Within HSE, Ge3O8Sn5 in I4mm (cell parameters taken from Pb5Ge3O8) is found to have an onset of strong absorption (10 per μm) of 3.165 eV, a reflectance at 589 nm of 20.84 %, a refractive index at 589 nm of 2.680, an extinction coefficient at 589 nm of 0.007, a refractive index at 193 nm of 1.451 and an extinction coefficient at 193 nm of 1.516.
Within WC, CoCu in R-3m (P = 10 GPa) is found to have a density of states within about 0.2 eV of the Fermi level of 0.958 states/eV per atom, a mean Fermi velocity of 3.465 10⁵ m/s, a spin polarisation near the Fermi level of -63.15 % and a largest spin moment on one atom of 1.553 μB.
As3La2Pd4Sb in P-4m2 was studied in HSE12s, where its density of states within about 0.2 eV of the Fermi level equals 0.352 states/eV per atom.
In2S in C2/m was studied in r²SCAN, where its lattice constant a equals 13.28 Å, its lattice constant b equals 3.886 Å, its lattice constant c equals 6.222 Å, its density equals 5.550 g/cm³, its mean distance to the nearest neighbour equals 2.682 Å and its β of the conventional cell equals 102.7 °. Measurements on In2S (phase not stated) find a density of 5.87 g/cm³.
Within r²SCAN, a 2D slab of Ge3S4Se2 is found to have an ionization potential of 5.9 eV.
CdY in Pm-3m (cell parameters taken from ZnY) was studied in DFT-LDA, where its density of states within about 0.2 eV of the Fermi level equals 1.349 states/eV per atom and its mean Fermi velocity equals 2.466 10⁵ m/s.
AsCCr4Zn2 in P-3m1 was studied in r²SCAN (remark: doubtful), where its energy of formation equals 0.2 eV per atom.
Within vdW-DF-C09, α-SeSn in Pnma (+1.5% uniaxial strain parallel to [001]) is found to have a mean electron mass of 0.22 electron masses.
Within MACE-MPA-0 (machine-learned potential), Fe2Ni5Zn in I4/mmm is found to have a volume of 11 Å³ per atom.
Within HSE, ZrTa5C4 in P3m1 is found to have a calculated band gap of 0.0 eV.
Within optPBE-vdW, Co2FeNi9 in P4/mmm (P = 2 GPa) is found to have a volume of 11 Å³ per atom.
Ge3TaTiV in Imm2 was studied in r²SCAN, where its volume equals 17 Å³ per atom.
cubic NZr was studied in rev-vdW-DF2, where its volume equals 12 Å³ per atom. In the lab, NZr (Fm-3m) shows a volume of 11.99 Å³/atom (diffraction).
Within HSE06+D3, C2H10BN in P21/c (at 1.5 GPa) is found to have a volume of 7 Å³ per atom.
Within r²SCAN+SOC, Nb2TaIrO8 in Imm2 is found to have a calculated band gap of 0.0 eV.
Na2LiNiH6 in Fm-3m was studied in GGA-PBEsol, where its bulk modulus equals 40 GPa.
NiCo2Si2 in Pmma was studied in PET-OMat-S (machine-learned potential), where its lowest optical phonon at the zone centre (negative if imaginary) equals 42.13 cm⁻¹.
Within GGA-PBEsol, AgSe8V6 in R-3 is found to have a calculated band gap of 0.0 eV.
Within PET-OMat-S+D3(BJ) (machine-learned potential), Al4AsSb3 in Amm2 is found to have an energy relative to the I-42m order of 12.31 meV/atom.
BiMn2Na3O6 in C2 was studied in HSE, where its calculated band gap equals 2.3 eV.
Within GGA-PBEsol, Cd6Co in R-3 is found to have a volume of 18 Å³ per atom.
BaIO6Tl in P312 was studied in r²SCAN, where its elastic constant C33 equals 84.31 GPa, its elastic constant C44 equals 31.12 GPa, its Poisson's ratio (Hill average) equals 0.335, its longitudinal speed of sound in a polycrystal equals 4.368 km/s, its transverse speed of sound in a polycrystal equals 2.176 km/s and its elastic Debye temperature equals 284.3 K.
Ni4UZn in F-43m (+1.6% (001) biaxial strain) was studied in GGA-PBEsol, where its density of states within about 0.2 eV of the Fermi level equals 1.001 states/eV per atom, its energy relative to the unstrained cell equals 4.694 meV/atom and its mean in-plane stress, positive in tension equals 3.677 GPa.
Al3BCo6Y2 in P-6m2 was studied in HSE (remark: doubtful), where its volume equals 15 Å³ per atom.
BaIrK2O5 in Immm (+1% (001) biaxial strain) was studied in GGA-PBEsol, where its volume equals 16 Å³ per atom.
Within rVV10, Pt2Se3Te3Ti in P3m1 (remark: without LO-TO splitting) is found to have a top optical phonon of 255 cm⁻¹.
CrRuCo4Al2 in R-3m was studied in r²SCAN, where its volume equals 12 Å³ per atom.
Cl2Po in P4/mmm (initial structure: P4/mmm) was studied in GGA-PBEsol, where its volume equals 27 Å³ per atom. Experimentally, Cl2Po (Pmmm) has a volume of 23.77 Å³/atom (diffraction).
Within PET-OMAD-S (machine-learned potential), SSn7Te6 in C2/m is found to have a volume of 30 Å³ per atom.
As2BaNb in R-3m was studied in OFR2, where its calculated band gap equals 0.0 eV.
Within GGA-PBEsol, CdMnPdTi in Pmmm (-1.5% (010) biaxial strain) (remark: doubtful) is found to have a density of states within about 0.2 eV of the Fermi level of 0.831 states/eV per atom, a mean Fermi velocity of 2.474 10⁵ m/s, a spin polarisation near the Fermi level of -55.35 %, a largest spin moment on one atom of 2.339 μB, an energy relative to the unstrained cell of 3.654 meV/atom and a mean in-plane stress, positive in tension of -2.670 GPa.
HfN6Zr5 in P-62m was studied in r²SCAN, where its energy of formation equals -1.6 eV per atom.